First-principles data

FH2Na2Rb (No. 119) by HSE06 -> calculated electronic band gap 4.65 eV
Y2O2Te (I4/mmm) by DD-r²SCANH with spin-orbit coupling -> DD-r²SCANH direct–fundamental gap difference Eg,dir − Eg 1.16 eV
CaLuPd2 (No. 225) by r2SCAN -> average C_abs/V of a small sphere in water (λ = 700–1350 nm) 3.8 μm² per μm³, average C_abs/V of a small sphere in water (λ = 400–700 nm) 39.5 μm² per μm³
IPZn2 (No. 122) by r2SCAN -> heat of formation -0.46 eV/atom
CdCsScSe3 (No. 63) by r²SCAN+rVV10 -> static εr 18.1
AcTh2BiSb2 (P-3m1) by isotropic Eliashberg theory in PBEsol -> Tc (isotropic Migdal–Eliashberg) 0.0 K
BI4Li (No. 82) by r²SCAN+rVV10 -> static εr 4.8
KNiGa8 (Fm-3m) by r2SCAN -> net magnetization 0.00 μB/atom
Ag2As4K (No. 139) by PBE -> heat of formation -0.06 eV/atom
KLiMoO4 (lithium potassium molybdate) (No. 9) by r2SCAN -> calculated density 2.95 g cm⁻³, formation energy with respect to competing phases -1 meV/atom, E_coh 5.08 eV/atom
N-phase sodium niobate by r2SCAN -> static εr 39.7; vs expt.: NaNbO3 (Pbcm): static permittivity = 209 (approximate value)
SbI3 (P63/mmc) by HSE06 -> calculated electronic band gap 2.28 eV; vs expt.: SbI3 (R-3): band gap = 2.1 eV (single crystal, 295 K, optical absorption)
ClF (P21/c) by r²SCAN+rVV10 -> net magnetization 0.00 μB/atom
Ge3PdPt2Ti3 (No. 156) by r²SCAN+rVV10 -> heat of formation -0.86 eV/atom
KTaTe2 (No. 194) by r2SCAN -> volume 28.0 Å³/atom
NaSe2Y (No. 166) by r²SCAN+rVV10 -> largest principal effective mass of holes 2.33 m_0, separation ΔE between the top valence band and the next lower band at the hole band edge 0.00 eV, smallest splitting between the lowest and next conduction bands near the conduction band minimum 2.29 eV, smallest separation ΔE_min to the next band for near-edge hole states 0.00 eV